When InMnO3 [P63/mmc] (-2.4% biaxial strain in the (0001) plane) is calculated with GGA-PBEsol (remark: not the ground state), the out-of-plane strain normal to (0001) is 2.154 %.
When monoclinic PTaBr₈ [P2/m, No. 10] is calculated with HSE06@PBE, the calculated lowest direct bandgap is 1.140 eV.
We ran GGA-PBEsol on α-tantalum hemicarbide (+2% (0001) biaxial strain) and found that its atomic volume is 14.0 Å^3/atom. Experimentally, unstrained Ta2C (P-3m1) has a volume of 13.77 Å³/atom (293 K, diffraction).
When a two-dimensional crystal of ordered W₀.₅Mo₀.₅S₂ (-0.75% uniaxial strain along the shortest lattice vector) is calculated with SCAN, the calculated bandgap is 1.81 eV.
We ran GGA-PBEsol on orthorhombic ordered ZnS₀.₂₅Te₀.₇₅ [Pmm2, No. 25] and found that its calculated bandgap is 0.90 eV.
We ran rev-vdW-DF2 on TaW3S7Se [P3m1] and found that its formation energy per atom is -0.96 eV per atom.
We ran GGA-PBE on hexagonal CuIO₃ [P6₃, No. 173] and found that its conduction-band effective mass is 0.77 mₑ.
We ran r2SCANh on monoclinic V₂CuCdO₇ [C2, No. 5] (remark: doubtful: the step to a band edge, which was taken from another method's bands, may not hold here) and found that its calculated bandgap is 2.07 eV.
When monoclinic ScY₂BN₄ [Cm, No. 8] is calculated with LDA, the conduction-band effective mass is 1.05 mₑ.
When B2 PtTi [Pm3̄m, No. 221] is calculated with GGA-PBEsol, the electronic density of states near the Fermi level (within about 0.2 eV) is 1.393 states/eV per atom and the average Fermi velocity is 3.978 10⁵ m/s.
When orthorhombic ordered Sr₀.₅Ca₀.₅TaO₃ [Imm2, No. 44] is calculated with LDA+U, the calculated bandgap is 0.00 eV.
We ran GGA-PBEsol on hexagonal CoFe₇ [P6̄m2, No. 187] and found that its formation energy per atom is 0.01 eV per atom.